Relaxed structures from a DFT study of InP (F-43m) with Al on 3.12% of the In sites (6.1×10²⁰ cm⁻³); periodic array of neutral dopants, at the undoped r2SCAN+rVV10 lattice

They can include metastable forms, forms that only their symmetry keeps from distorting, and reference structures, such as a clean host or a free molecule. Many lattices were held, and may come from another functional.

A doped cell (1 Al, 31 In and 32 P atoms), relaxed in r2SCAN on the undoped crystal's lattice:
64
Lattice="11.7714 0 0 0 11.7714 0 0 0 11.7714" pbc="T T T"
In 2.912 2.912 0.003
In 8.855 2.912 0.001
In 11.769 5.884 0.002
In 2.912 8.854 0.002
In 8.854 8.855 0.006
In 5.884 11.769 0.003
Al 11.77 11.77 0.003
P 1.382 1.383 1.388
P 10.386 10.385 1.388
P 7.357 1.468 1.474
P 4.399 4.399 1.465
P 10.299 4.41 1.473
P 1.467 7.356 1.474
P 7.367 7.368 1.466
P 4.41 10.299 1.474
In 2.913 0 2.918
In 5.882 2.941 2.942
In 11.77 2.912 2.919
In 2.94 5.881 2.943
In 8.829 5.886 2.943
In 5.887 8.829 2.944
In 11.768 8.854 2.919
In 8.854 11.767 2.918
P 4.399 1.463 4.402
P 10.298 1.468 4.416
P 1.464 4.397 4.402
P 7.357 4.412 4.416
P 4.413 7.356 4.415
P 10.306 7.367 4.404
P 1.469 10.298 4.416
P 7.369 10.305 4.405
In 5.883 -0.001 5.889
In 2.94 2.939 5.886
In 8.83 2.94 5.891
In 0.002 5.883 5.889
In 5.885 5.884 5.887
In 2.942 8.829 5.89
In 8.83 8.829 5.886
In 11.769 11.769 5.888
P 1.468 1.468 7.361
P 7.37 1.463 7.373
P 4.413 4.412 7.36
P 10.307 4.399 7.374
P 1.464 7.37 7.374
P 7.357 7.356 7.36
P 4.399 10.306 7.375
P 10.301 10.299 7.363
In 5.886 2.939 8.832
In 2.94 5.885 8.833
In 8.831 5.883 8.832
In 5.882 8.828 8.832
In 11.769 2.912 8.86
In 0.002 8.855 8.861
In 2.912 11.769 8.861
In 8.854 11.77 8.858
P 4.412 1.468 10.304
P 1.469 4.412 10.304
P 7.371 4.398 10.308
P 4.398 7.37 10.309
P 10.299 7.358 10.305
P 7.357 10.299 10.304
P 10.384 1.382 10.388
P 1.383 10.385 10.391
In 5.883 5.883 11.77
